crystal	symmetry	case	method	remark	result	experiment
RbMoPO5Cl(100) slab	P4/nmm, No. 129	slab thickness = 12.9 Å	DFT (PBEsol)	-	largest local spin magnetic moment μ_spin 0.371 μB	-
Cs2CdNiF6	Fm-3m	-	PBEsol+SOC	not the ground state	largest local spin magnetic moment μ_spin 1.661 μB; largest magnitude of the atomic orbital moment μL 0.177 μB	-
Fr2CuF6	Fm-3m	Zn substituting for Cu, 1 in 4	DFT (r2SCAN)	-	largest local spin magnetic moment μ_spin 0.506 μB	-
RhSbO4	P21/c	Ti substituting for Sb, 25% Ti	DFT (r2SCAN)	-	largest local spin magnetic moment μ_spin 0.194 μB	-
barium titanium nickel arsenide BaTiNiAs2	I-4m2, No. 119	(100) facet, slab thickness = 10.0 Å	r2SCAN+rVV10	-	largest local spin magnetic moment μ_spin 0.618 μB	-
tantalum vanadium nitride Ta3VN4	P-6m2, No. 187	(11-20) facet, slab thickness = 7.2 Å	r2SCAN+D3(BJ)	doubtful	largest local spin magnetic moment μ_spin 1.218 μB	-
CuFeBr3I	P1, No. 1	-	DFT (PBEsol)	-	largest local spin magnetic moment μ_spin 3.509 μB	-
potassium strontium bromide KSrBr3	R-3, No. 148	Br-site Se (Se(Br)), 16.7% Se doping	hybrid DFT (HSE06)	doubtful	largest local spin magnetic moment μ_spin 0.776 μB	-
Ac2FeN3	Immm	-	DFT (PBEsol)	-	largest local spin magnetic moment μ_spin 2.047 μB	-
Ba2MnO3	C2/c	-	DFT (r2SCAN)	not the ground state	largest local spin magnetic moment μ_spin 4.011 μB	-
cesium nickel bromide CsNiBr3	P6_3/mmc, No. 194	(11-20) facet, slab thickness = 14.8 Å	hybrid DFT (HSE06)	-	largest local spin magnetic moment μ_spin 1.650 μB	-
Zr3Mn8Ga	P3m1	-	DFT (r2SCAN)	doubtful: the cells may be in different spin or electronic states, so their differences needn't come from the stated change	largest local spin magnetic moment μ_spin 2.288 μB	-
Bi3InS6	Cm	Zn substituting for Bi (site 3 of 3), 1 in 9	hybrid DFT (HSE06)	doubtful	largest local spin magnetic moment μ_spin 0.094 μB	-
intermetallic Fe2Pd5(001) slab	C2/c, No. 15	slab thickness = 7.0 Å	HISS	doubtful: the result may have an error that comes from the set-up or the analysis	largest local spin magnetic moment μ_spin 3.587 μB	-
barium zinc oxide Ba2ZnO3	C2/c, No. 15	Zn-site Mn (Mn(Zn)), 1 in every 4 substituted	WC	doubtful: differences from other cells or methods may come from unequal k-meshes, smearings or other settings	largest local spin magnetic moment μ_spin 4.291 μB	-
silver iron tin selenide Ag2FeSnSe4	Pmn2_1, No. 31	-	TM	-	largest local spin magnetic moment μ_spin 3.230 μB	-
intermetallic Fe2Co3	-	thin (0001)-oriented layer, slab thickness ca. 8 Å, Miller indices {111} in the underlying cubic lattice, Mn substitution at the outermost Co positions	hybrid DFT (HSE06)	-	largest local spin magnetic moment μ_spin 4.231 μB	-
vanadium titanium oxide V2Ti2O7	C2/m, No. 12	(010) facet, slab thickness = 4.3 Å	DFT (r2SCAN)	-	largest local spin magnetic moment μ_spin 1.545 μB	-
NdH2O2Cl	P21/m	(010) surface, 3.8 Å film	hybrid DFT (HSE06)	-	largest local spin magnetic moment μ_spin 2.881 μB	-
Cu6MoO8	Pm-3	As substituting for O, 1 in 16	DFT (r2SCAN)	doubtful	largest local spin magnetic moment μ_spin 0.970 μB	-
Ba2LaRuO6	P-1	-	WC	not the ground state	largest local spin magnetic moment μ_spin 1.889 μB	ordered moment = 1.96 μB (powder, for Ru, neutron diffraction)
lead hafnium ruthenium oxide Pb2HfRuO6	I4/m, No. 87	(100) facet, slab thickness = 8.5 Å	HSEsol	-	largest local spin magnetic moment μ_spin 1.292 μB	-
rubidium nickel bromide RbNiBr3	P6_3/mmc, No. 194	(10-10) facet, slab thickness = 18.8 Å	r2SCAN+rVV10	not the ground state	largest local spin magnetic moment μ_spin 1.543 μB	-
cesium potassium osmium oxide CsK2OsO4	I-4m2, No. 119	Os-site Re (Re(Os)), 1 in every 4 substituted	DFT (r2SCAN)	-	largest local spin magnetic moment μ_spin 0.469 μB	-